Computed values

At the GGA-PBEsol level, the (100) facet of Zr3TiMo2N6 (C2/m) (film thickness 15.5 Å) shows a theoretical electronic band gap of 0.00 eV.
According to HSE, the (110) facet of Y8Zn2In (C2/m) (film thickness 9.6 Å) has a theoretical electronic band gap of 0.00 eV.
At the DFT-LDA level, gamma′-GaSe (R-3m) shows a theoretical electronic band gap of 0.59 eV. Measurements on GaSe (phase not stated) find a band gap of 2.01 eV.
According to HSE, In3PAs2 (Imm2) has a theoretical electronic band gap of 0.69 eV. Measurements on In3PAs2 (alloy, F-43m) find a band gap of 0.7 eV (0 K, transmission edge and photoluminescence).